Crystal & Symmetry & System & Method & Remark & Result & measured \\
\hline
rhombohedral Tl$_2$MgO$_2$ & #166 & - & rev-vdW-DF2 & - & cell volume per atom 17.0 Å³ per atom & - \\
Sn3Si5GeC3 & Cm & +3% biaxial strain in the (001) plane & r²SCAN+D3(BJ)-ATM & - & strain energy 24.27 meV atom⁻¹; average in-plane stress (σ$_{xx}$ + σ$_{yy}$)/2 (tensile > 0) 6.766 GPa & - \\
ScAgSSe & Cm & - & PBEsol & - & compression modulus 72 GPa & - \\
tetragonal Nb$_3$Ta$_2$Ti & #123 & uniaxial [110] strain of +3% & CHGNet 0.3.0 (machine-learned potential) & - & lowest zone-center optical phonon frequency (negative if imaginary) 34.50 cm-1 & - \\
orthorhombic SnRb$_2$BrI$_3$ & #71 & - & HLE16 & - & calculated direct gap E$_g$,dir 1.580 eV & - \\
triclinic BeMgCsCl$_5$ & #1 & - & PBEsol & - & polycrystalline transverse sound velocity 1.347 km s⁻¹; θ$_D$ from the mean sound velocity 145.7 K & - \\
triclinic GaPOS$_3$ & #1 & - & mTASK & doubtful & m$_e$* 0.91 mₑ & - \\
BaSrMgAs2 & Cm & - & PBEsol & - & harmonic mean of the directional hole effective masses 0.371 mₑ; ω$_{max}$(Γ) of the simulation cell 270.8 cm-1; mixing energy relative to Ba$_2$MgAs$_2$ and Sr$_2$MgAs$_2$ in the Cmc21 structure 7.415 meV atom⁻¹ & - \\
tetragonal Cs$_2$N$_3$Br & #127 & - & optB88-vdW & doubtful & harmonic mean of the directional hole effective masses 2.977 mₑ & - \\
cubic SnInSb & #216 & - & LDA+SOC & - & density of states N(E) averaged over approximately E$_F$ ± 0.2 eV 0.666 states/eV per atom; ⟨v$_F$⟩ 8.226 10⁵ m/s & - \\
orthorhombic Ru$_2$WNbTa$_2$ & #65 & uniaxial [001] strain of -3% & HSE06 & - & density of states N(E) averaged over approximately E$_F$ ± 0.2 eV 0.409 states/eV per atom; strain energy 18.71 meV atom⁻¹; uniaxial stress σ (positive in tension) -12.55 GPa & - \\
rhombohedral Ge$_3$Sb$_2$S$_6$ & #160 & - & r²SCAN+rVV10 & - & density of states N(E) averaged over approximately E$_F$ ± 0.4 eV 0.156 states/eV per atom & - \\
Ca2SnS3 & Immm & - & PBEsol & - & formation energy -1.62 eV atom⁻¹ & - \\
AlInSSe2 & Cc & - & r2SCAN & - & static k value 9.5 & - \\
tetragonal Al$_4$Ge & #87 & - & MACE-MPA-0 (machine-learned potential) & - & compression modulus 73 GPa & - \\
Cd4HgSTe4 & R3m & - & PET-OMAD-S (machine-learned potential) & - & lowest zone-center optical phonon frequency (negative if imaginary) 17.58 cm-1; isotropic average of the lattice thermal conductivity tensor at 300 K 1.087 W/m·K; lattice thermal conductivity κ$_⊥$ (normal to c) at 300 K 1.206 W/m·K; average lattice thermal conductivity of the isotopically pure crystal at 300 K 1.095 W/m·K & - \\
cubic IrMoGe & #216 & - & PBEsol & - & room-temperature resistivity 28.9 uOhm cm & - \\
Zn4SSeTe2 & R3m, No. 160 & - & Stillinger-Weber (force field) & without LO-TO splitting & highest Γ-point phonon frequency 414 cm-1 & - \\
orthorhombic InCd$_2$NaSe$_2$S$_2$ & #42 & - & r2SCAN & - & formation energy -0.91 eV atom⁻¹ & - \\
monoclinic TiZrHf$_2$Se$_8$ & #12 & - & HISS & - & calculated direct gap E$_g$,dir 1.083 eV & - \\
orthorhombic CoCaOS & #36 & - & PBEsol & - & highest spin magnetic moment among all atomic sites 1.815 μ_B & CoCaOS (P63mc): ordered moment = 2.72 μB (for Co, 8 K, neutron powder diffraction) \\
tetragonal Pd$_6$TaSb & #123 & - & HSE06 & - & density of states N(E) averaged over approximately E$_F$ ± 0.2 eV 0.325 states/eV per atom & - \\
rhombohedral RbIrF$_6$ (rubidium hexafluoroiridate(V)) & #166 & - & HSEsol & - & cell volume per atom 16.5 Å³ per atom & - \\
orthorhombic Ga$_3$Ir$_3$TiHf$_2$Mg$_3$ & #44 & - & PBEsol & - & polycrystalline transverse sound velocity 2.236 km s⁻¹; θ$_D$ from the mean sound velocity 299.2 K & - \\
monoclinic GaNa$_3$P$_2$O$_8$ & #12 & fixed Na$_3$InP$_2$O$_8$ cell & r2SCAN & - & static k value 13.6 & - \\
orthorhombic W$_2$ZnMo$_3$V$_6$ & #71 & - & r2SCAN & without LO-TO splitting & highest Γ-point phonon frequency 312 cm-1 & - \\
hexagonal CdKP & #187 & - & LDA & without LO-TO splitting & highest Γ-point phonon frequency 308 cm-1 & - \\
Ti3VCN3 & P4mm & - & PBEsol & - & formation energy -1.51 eV atom⁻¹ & - \\
tetragonal AgBS$_2$ & #122 & - & PBEsol & - & formation energy -0.30 eV atom⁻¹ & - \\
monoclinic N$_2$S$_3$O & #9 & P = 8 GPa & rVV10 & - & cell volume per atom 14.3 Å³ per atom & - \\
monoclinic Fr$_2$PI$_3$Br$_2$ & #8 & - & r2SCAN & - & ω$_{max}$(Γ) of the simulation cell 361.6 cm-1; mixing energy relative to Fr$_2$PBr$_5$ and Fr$_2$PI$_5$ in the I4mm structure 6.859 meV atom⁻¹ & - \\
NaCl-type magnesium telluride & - & - & vdW-DF3-opt1 & - & cell volume per atom 26.0 Å³ per atom & MgTe (P63mc): volume = 33.00 Å³/atom (diffraction) \\